| Compound | Space group | Case | Theory | Remark | Result | measured |
|---|---|---|---|---|---|---|
| wurtzite GaAs | P63mc | - | LAK | - | lowest q = 0 optical phonon frequency ν_opt (minus sign if imaginary) 113.1 cm⁻¹ | - |
| Zr3Ti3C2N4 | Cm | +3% uniaxial strain along [010], other dimensions held | PET-MAD-S 1.6 (machine-learned potential) | - | E(ε) − E(0) 12.67 meV atom⁻¹; σ_uniaxial (tensile > 0) 11.92 GPa | - |
| ordered Sn₀.₂₅Si₀.₂₅Ge₀.₅ | P4̄m2 | +2.4% uniaxial strain along [001] | r2SCAN meta-GGA | - | E(ε) − E(0) 3.831 meV atom⁻¹; σ_uniaxial (tensile > 0) 2.227 GPa | - |
| Cu3Ti-type Cu₃Sn | - | at 3 GPa | DFT (PBE) | - | atomic volume 14 Å³/atom | Cu3Sn (Pmmn) at ambient pressure: volume = 14.05 Å³/atom (diffraction) |
| ordered Hf₀.₅Zr₀.₅O₂ | P4̄m2 | - | DFT (PBE) | - | unit cell dimension a 3.605 Å; lattice parameter c 5.255 Å; density 8.113 g/cm³; mean NN distance 2.072 Å; smallest first-neighbour distance of oxygen 2.067 Å; first-shell O bond distance (max.) 2.077 Å | - |
| Mg₂ZnSe₂S | Cmc2₁ | - | r2SCAN meta-GGA | - | density 3.537 g/cm³; mean NN distance 2.419 Å; unit cell dimension a 12.32 Å; unit-cell parameter b 7.053 Å; lattice parameter c 6.571 Å; average Zn-site bond length (4 nearest neighbors) 2.406 Å | - |
| ordered GaSe₀.₇₅S₀.₂₅ | P3m1 | - | PET-OMat-S+D3(BJ) (machine-learned potential) | without LO-TO splitting | highest optical phonon frequency at Γ 321 cm⁻¹ | GaSe0.75S0.25 (alloy, P-6m2): highest zone-centre phonon = 324.9 cm⁻¹ (300 K, Raman scattering) |
| GaSb (gallium antimonide) | Pmmn | - | DFT (PBE) | doubtful | unit-cell parameter b 5.706 Å | - |
| Mg₂CdIn₂SiO₈ | Cm | -0.8% biaxial strain in the (001) plane | DFT (PBE) | doubtful | direction-averaged hole mass m_h (harmonic mean) 2.144 m_e | - |
| InBP2 | P-4m2 | - | DFT (PBE) | - | lowest q = 0 optical phonon frequency ν_opt (minus sign if imaginary) 119.9 cm⁻¹ | - |
| rutile titanium dioxide | - | - | DFT-LDA | - | bulk modulus K 247 GPa | bulk modulus = 206 GPa (rutile) |
| T1-phase sodium niobate | - | - | DFT (PBEsol) | - | first-shell Nb bond distance (max.) 1.979 Å | - |
| SiC | Imm2 | - | DFT (PBE) | - | lowest q = 0 optical phonon frequency ν_opt (minus sign if imaginary) 307.3 cm⁻¹ | - |
| Sn₂PtTe₃S₂Se | P3m1 | - | r2SCAN+rVV10 | - | N(E_F) 0.282 states/eV per atom | - |
| Al₃As₂Sb | P3m1 | -1.5% biaxial strain in the (11-20) plane | PBE0@PBE | - | computed lowest direct band-gap energy E_dir 1.954 eV | - |
| Ba3NiTa2O9 | P-3m1 | - | LDA+U | - | largest atomic spin magnetic moment 1.792 μ_B | - |
| LiCu2 | P-3m1 | on the lattice of LiAg2 | PBE+D3(BJ) | - | electronic density of states near the Fermi level (within about 0.2 eV) 0.334 states/eV per atom; mean carrier speed at the Fermi energy 9.062 10⁵ m/s | - |
| HfZrSO | P3m1 | - | SCAN | - | ΔH_f -2.1 eV atom⁻¹ | - |
| KNbO₃ (potassium niobate) | P4mm | -2.25% uniaxial strain along [110] | HSE06 hybrid DFT | - | computed lowest direct band-gap energy E_dir 3.784 eV | - |
| lead germanide PbGe | F4̄3m | - | DFT (PBEsol) | - | atomic volume 32 Å³/atom | - |
| w-BN | P63mc | - | DFT (PBE) | - | second-order elastic constant C33 1014 GPa; second-order elastic constant C44 330.5 GPa; ν (Hill average) 0.118; hardness (Vickers, empirical estimate) 57.85 GPa; polycrystalline longitudinal sound velocity 16.01 km/s; transverse elastic wave velocity in the polycrystal 10.54 km/s | Knoop hardness = 3400 kgf/mm² (wurtzite), longitudinal speed of sound = 16000 m/s, or 16 km/s (wurtzite, orientational average, inelastic X-ray scattering), transverse speed of sound = 11450 m/s (wurtzite, orientational average, inelastic X-ray scattering); BN (F-43m): Poisson's ratio = 0.12 (single crystal, dense-aggregate value from single-crystal elastic constants) |
| Heusler Co2MnSi | Fm-3m | - | DFT-LDA | - | mean carrier speed at the Fermi energy 3.960 10⁵ m/s; largest atomic spin magnetic moment 2.841 μ_B | ordered moment = 3.57 μB (Heusler, for Mn) |
| ordered In₀.₅Al₀.₅P | P4̄m2 | -2% uniaxial strain along [001] | DFT (PBE) | - | atomic volume 23 Å³/atom | - |
| Cu₂NiSn intermetallic | Amm2 | +2.25% uniaxial strain along [100], other dimensions held | DFT (PBEsol) | - | electronic density of states near the Fermi level (within about 0.2 eV) 0.434 states/eV per atom; E(ε) − E(0) 4.783 meV atom⁻¹; σ_uniaxial (tensile > 0) 5.183 GPa | - |
| hafnium molybdenum nitride Hf₃MoN₂ | Cc | - | DFT-LDA | - | electronic density of states near the Fermi level (within about 0.4 eV) 0.436 states/eV per atom | - |
| CrW₂CN₂ | Amm2 | +0.5% uniaxial strain along [100] | PET-OMat-S (machine-learned potential) | - | atomic volume 10 Å³/atom | - |
| B₂NAs | Pm | +1.5% shear strain between [001] and [010] | AM05 | - | electronic density of states near the Fermi level (within about 0.4 eV) 0.123 states/eV per atom | - |
| Pb3MnV2O9 | Cmcm | - | PBE+U | - | atomic volume 14 Å³/atom | - |
| ordered InAs₀.₇₅P₀.₂₅ | P4̄3m | - | DFT (PBE) | - | density 5.150 g/cm³; mean NN distance 2.632 Å; unit cell dimension a 6.132 Å; average In-site bond length (4 nearest neighbors) 2.655 Å | - |
| Zn₂GeGa₅ | P3m1 | - | DFT (PBEsol) | doubtful | electronic density of states near the Fermi level (within about 0.2 eV) 0.358 states/eV per atom | - |
| NiPd | Pm-3m | - | DFT (PBE) | - | total magnetic moment per atom 0.5 μB per atom | - |
| copper zinc oxide CuZnO₂ | P4/nmm | - | DFT (PBE) | doubtful: it includes the strain energy of another functional's geometry | ΔH_f -0.7 eV atom⁻¹ | - |